cubic NbNiAl2 (space group Fm-3m) by r²SCAN (remark: without LO-TO splitting) => highest Γ-point phonon frequency 329 cm-1
hexagonal Ba3P (space group P63/mcm) by MACE-MPA-0 (machine-learned potential) (remark: without LO-TO splitting) => highest Γ-point phonon frequency 234 cm-1
rhombohedral ordered Mg0.5Zn0.5O (space group R3m), +1.6% (0001) biaxial strain by PBE (remark: without LO-TO splitting) => highest Γ-point phonon frequency 518 cm-1
monoclinic ordered CdSe0.25S0.25Te0.5 (space group P2/m) by MACE-MPA-0 (machine-learned potential) (remark: without LO-TO splitting) => highest Γ-point phonon frequency 152 cm-1
rhombohedral ZrTaCSi (space group R3m) by MACE-MPA-0 (machine-learned potential) (remark: without LO-TO splitting) => highest Γ-point phonon frequency 437 cm-1
Ag2MgGeS4 (space group I-4) by PET-MAD-S 1.6 (machine-learned potential) (remark: without LO-TO splitting) => highest Γ-point phonon frequency 362 cm-1
ZrSSe, sheet by PBE (remark: without LO-TO splitting) => highest Γ-point phonon frequency 311 cm-1
cubic InN (space group F-43m), under biaxial strain of -3% in the (001) plane, other dimensions fixed by PBEsol (remark: without LO-TO splitting) => highest Γ-point phonon frequency 514 cm-1; vs observed: InN (F-43m): highest zone-centre phonon = 457 cm⁻¹ (film, Raman scattering)
CsCl-type CsAu (space group Pm-3m), uniaxial strain ε = +1% along [110] by PBE (remark: without LO-TO splitting) => highest Γ-point phonon frequency 48 cm-1
monoclinic ordered Nb0.25Ta0.75O2 (space group C2/m) by MACE-MPA-0 (machine-learned potential) (remark: without LO-TO splitting) => highest Γ-point phonon frequency 621 cm-1
portlandite (CaH2O2), -0.75% (0001) biaxial strain by PBE+D3(BJ) (remark: without LO-TO splitting) => highest Γ-point phonon frequency 3721 cm-1; vs observed: unstrained CaH2O2 (P-3m1): highest zone-centre phonon = 3620 cm⁻¹ (Raman spectroscopy)
3R-MoSSe by SevenNet-l3i5+D3(BJ) (machine-learned potential) (remark: without LO-TO splitting) => highest Γ-point phonon frequency 417 cm-1; vs observed: MoSSe (P3m1): highest zone-centre phonon = 442 cm⁻¹ (film, 1 layer, 10 K, Raman)
cubic ScPdSn (space group F-43m), same cell size and shape as ThPdSn by LDA (remark: without LO-TO splitting) => highest Γ-point phonon frequency 142 cm-1
Cs2ZrCl3I3 (space group R3m) by PET-OMat-S (machine-learned potential) (remark: without LO-TO splitting) => highest Γ-point phonon frequency 301 cm-1
tetragonal ordered PbHf0.5Zr0.5O3 (space group P4/mmm) by r²SCAN (remark: without LO-TO splitting) => highest Γ-point phonon frequency 762 cm-1
cubic CoPt (space group Pm-3m) by PBEsol (remark: without LO-TO splitting) => highest Γ-point phonon frequency 208 cm-1